1. Na3Au (Fm-3m, no. 225): DFT-LDA (remark: without LO-TO splitting) maximum zone-center phonon frequency (no LO-TO splitting) 187 cm-1
2. PbGe3 (P-4m2, no. 115): DFT (PBE) (remark: without LO-TO splitting) maximum zone-center phonon frequency (no LO-TO splitting) 225 cm-1
3. SnSiP2 (P3m1, no. 156): PET-OMat-S (machine-learned potential) (remark: without LO-TO splitting) maximum zone-center phonon frequency (no LO-TO splitting) 491 cm-1
4. Ba2HfReO6 (P4/mmm, no. 123): SevenNet-l3i5 (machine-learned potential) (remark: without LO-TO splitting) maximum zone-center phonon frequency (no LO-TO splitting) 582 cm-1
5. hexagonal close-packed osmium, +0.75% isotropic strain within the (0001) plane: r2SCAN meta-GGA (remark: without LO-TO splitting) maximum zone-center phonon frequency (no LO-TO splitting) 221 cm-1
6. Li2NiIn (F-43m, no. 216): MACE-MPA-0 (machine-learned potential) (remark: without LO-TO splitting) maximum zone-center phonon frequency (no LO-TO splitting) 386 cm-1
7. La2Rh2Li (P4/mbm, no. 127): RPBE (remark: without LO-TO splitting) maximum zone-center phonon frequency (no LO-TO splitting) 302 cm-1
8. Al4PAs3 (I-42m, no. 121): GFN1-xTB (tight binding) (remark: without LO-TO splitting) maximum zone-center phonon frequency (no LO-TO splitting) 396 cm-1
9. δ-HAlO2 (Pmn21, no. 31): PBE+D3(BJ) (remark: without LO-TO splitting) maximum zone-center phonon frequency (no LO-TO splitting) 2339 cm-1; vs experiment: HAlO2 (boehmite, orthorhombic, Cmc21): highest zone-centre phonon 3290 cm⁻¹ (powder, 300 K, FTIR)
10. KNa2SbCl6 (P4/m, no. 83): DFT (PBE) (remark: without LO-TO splitting) maximum zone-center phonon frequency (no LO-TO splitting) 332 cm-1
11. niobium(IV) selenide (NbSe2), freestanding sheet, biaxially strained in plane by +1.2%: GFN1-xTB (tight binding) (remark: without LO-TO splitting) maximum zone-center phonon frequency (no LO-TO splitting) 254 cm-1
12. Cd3Zn3S5Se (P3m1, no. 156): Stillinger-Weber (force field) (remark: without LO-TO splitting) maximum zone-center phonon frequency (no LO-TO splitting) 445 cm-1
13. Al4PN3 (Cm, no. 8): DFT (PBEsol) (remark: without LO-TO splitting) maximum zone-center phonon frequency (no LO-TO splitting) 642 cm-1
14. WC-type niobium(III) nitride (P-6m2, no. 187), +0.75% isotropic strain within the (11-20) plane: DFT (PBE) (remark: without LO-TO splitting) maximum zone-center phonon frequency (no LO-TO splitting) 503 cm-1
15. dibismuth tritelluride (Bi2Te3), freestanding sheet: PBE+D4 (remark: without LO-TO splitting) maximum zone-center phonon frequency (no LO-TO splitting) 148 cm-1
16. TaZrSi2 (R-3m, no. 166): DFT (PBEsol) (remark: without LO-TO splitting) maximum zone-center phonon frequency (no LO-TO splitting) 371 cm-1
17. FeBr2, sheet, +1% biaxial strain in its plane: DFT (PBEsol) (remark: without LO-TO splitting) maximum zone-center phonon frequency (no LO-TO splitting) 233 cm-1
18. CdZnS2 (P3m1), -0.5% biaxial strain in the (0001) plane: DFT (PBEsol) (remark: without LO-TO splitting) maximum zone-center phonon frequency (no LO-TO splitting) 337 cm-1
19. LaYH6O6 (P-6, no. 174): MACE-MPA-0 (machine-learned potential) (remark: without LO-TO splitting) maximum zone-center phonon frequency (no LO-TO splitting) 3686 cm-1
20. HfGa (P-6m2, no. 187): DFT (PBE) (remark: without LO-TO splitting) maximum zone-center phonon frequency (no LO-TO splitting) 214 cm-1
21. titanium(III) nitride (TiN), -2% [001] uniaxial strain: DFT (PBE) (remark: without LO-TO splitting) maximum zone-center phonon frequency (no LO-TO splitting) 566 cm-1
22. ZnGeTe2 (R-3m, no. 166): PET-MAD-S 1.6 (machine-learned potential) (remark: without LO-TO splitting) maximum zone-center phonon frequency (no LO-TO splitting) 177 cm-1
23. AlGaN2 (P4/mmm, no. 123): DFT (PBEsol) (remark: without LO-TO splitting) maximum zone-center phonon frequency (no LO-TO splitting) 642 cm-1
24. zirconium(IV) selenide (ZrSe2), freestanding sheet, +2.4% uniaxial strain along the shortest lattice vector, other dimensions fixed: GFN1-xTB (tight binding) (remark: without LO-TO splitting) maximum zone-center phonon frequency (no LO-TO splitting) 200 cm-1